At the hybrid DFT (HSE06) level, zinc-blende beryllium monosulfide (F-43m) shows a calculated minimum direct band gap of 6.943 eV.

According to DFT (r2SCAN), AgBaSi (P6_3/mmc) (constrained to the BaCuSi lattice) has a basal-plane resistivity due to electron-phonon scattering at 300 K of 21.59 micro-ohm cm, a phonon-induced electrical resistivity in the c direction at 300 K of 166.5 micro-ohm cm, a total EPC strength λ of 0.560 and an electronic mean free path ℓ at 300 K of 5.177 nm.

At the DFT (r2SCAN) level, TlCs4I4Cl (I4) (uniaxial strain ∥ [100]: +1.6%) shows a calculated minimum direct band gap of 4.189 eV.

At the B1WC level, Sr2LiPO (P4/mmm) shows a calculated minimum direct band gap of 0.769 eV.

In experiments on unstrained Ga2O3 (β, C2/m), the smallest direct gap is 4.9 eV (ARPES). According to optB86b-vdW, β-Ga2O3 (C2/m) (+2.4% biaxial strain in the (100) plane) has a calculated minimum direct band gap of 2.286 eV.

According to hybrid DFT (HSE06), Nb2Pt (I4/mcm) (+1.6% biaxial strain in the (001) plane, other dimensions held) has an average DOS within approximately ±0.2 eV of the Fermi level of 0.661 states/eV per atom, an E(ε) − E(0) of 14.90 meV atom⁻¹ and a direction-averaged in-plane stress σ_ip (positive for tension) of 8.226 GPa.

At the PET-MAD-S 1.6 (machine-learned potential) level, ScBiF6 (R-3) shows a lowest zone-center optical phonon frequency (negative if imaginary) of -26.40 cm-1.

At the GAM level, Sn2ZrHfSe8 (I-4m2) shows an average DOS within approximately ±0.4 eV of the Fermi level of 0.320 states/eV per atom.

According to HSEsol, AlZnTa2 (Amm2) has an average DOS within approximately ±0.2 eV of the Fermi level of 0.353 states/eV per atom, an average band velocity magnitude at E_F of 4.748 10⁵ m/s, a G_H of 71.51 GPa, a Hill Young's modulus E_H of 189.0 GPa, a ν (Hill average) of 0.322 and a polycrystalline longitudinal elastic wave velocity v_l of 4.800 km/s.

At the DFT (r2SCAN) level, PbGe5 (P-4m2) shows a ΔE_f of 0.13 eV per atom.

According to HSE12s, Ir5Mo (Cmmm) (under 16 GPa pressure) has an average DOS within approximately ±0.2 eV of the Fermi level of 0.472 states/eV per atom.

At the DFT (LDA) level, CuScMg2 (P4mm) (remark: doubtful) shows an average band velocity magnitude at E_F of 5.260 10⁵ m/s.

At the DFT (PBEsol) level, Zn5Au (P-62m) (under 2.5 GPa pressure) shows a V/N of 14.0 Å³ per atom.

At the DFT (LDA) level, Zn2SrBa3P2Sb2 (Pm) (constrained to the Ba3SrZn2As2Sb2 lattice) shows a calculated minimum direct band gap of 0.464 eV.

According to MACE-MPA-0 (machine-learned potential), GaNiTa (I4mm) has an elastic stiffness c44 of 114.4 GPa, a ν (Hill average) of 0.315, a polycrystalline longitudinal elastic wave velocity v_l of 4.934 km/s, a transverse wave speed c_T in a polycrystalline solid of 2.563 km/s and a Debye temperature (elastic) of 352.4 K.

According to optB88-vdW, HgAg2GeTe4 (I-4) has a ΔE_f of -0.05 eV per atom.

At the AM05 level, Hg3MgTe4 (P-43m) shows a ΔE_f of -0.33 eV per atom.

At the rVV10 level, GaIn3Te4 (R3m) shows a V/N of 35.7 Å³ per atom.

According to OFR2, Sn2Mo (I4/mcm) has a ΔE_f of 0.02 eV per atom.

According to DFT (LDA), MnTiBa2Se6 (P-3m1) (remark: not the ground state) has an average DOS within approximately ±0.2 eV of the Fermi level of 0.343 states/eV per atom, a spin polarisation of the electronic states near the Fermi level of -4.25 % and a maximum site-projected spin moment of 2.675 μB.

According to hybrid DFT (HSE06), ScZn5 (F-43m) (on the lattice of ScCu5) has a lowest zone-center optical phonon frequency (negative if imaginary) of 92.77 cm-1.

According to PBEsol+D3(BJ), Ga2BAs3 (I-4m2) (biaxially strained by -1.5% in the (001) plane) has a V/N of 18.8 Å³ per atom.

According to r2SCAN+rVV10, Fe2BaPAs (I4mm) (uniaxial strain ∥ [100]: +1.5%) has a V/N of 18.4 Å³ per atom.

At the DFT (PBEsol) level, CdPb2S3 (P-3m1) shows a harmonic mean of the directional hole effective masses of 0.436 m_e, a G_H of 26.50 GPa, a Hill Young's modulus E_H of 70.30 GPa, an elastic stiffness c11 of 98.96 GPa and an elastic stiffness c12 of 51.32 GPa.

According to DFT (LDA), Si3GeCl8 (Pm) has a V/N of 25.2 Å³ per atom.

According to hybrid DFT (HSE06), ZnHg2CdTeS3 (Cm) has an electron effective mass m* of 0.09 m_e.

At the vdW-DF3-opt2 level, V5Nb (Cmmm) shows a V/N of 13.9 Å³ per atom.

At the PET-OMAD-S (machine-learned potential) level, Ge2SnS2Se (Cm) shows a V/N of 21.6 Å³ per atom.

Experiment gives unstrained Si (Ia-3) a volume of 18.26 Å³/atom (diffraction). According to DFT (r2SCAN), elemental silicon-III (uniaxial strain ∥ [001]: +1.5%) has a V/N of 18.5 Å³ per atom.

At the DFT (PBEsol) level, B4CO4 (I-4) shows a Debye temperature (elastic) of 1427 K.

According to DFT (r2SCAN), TaPd (P4/nmm) (-1.5% biaxial strain in the (001) plane) has a V/N of 16.2 Å³ per atom.

At the LAK level, Na2SeI4 (I4/mmm) shows a harmonic mean of the directional hole effective masses of 1.555 m_e.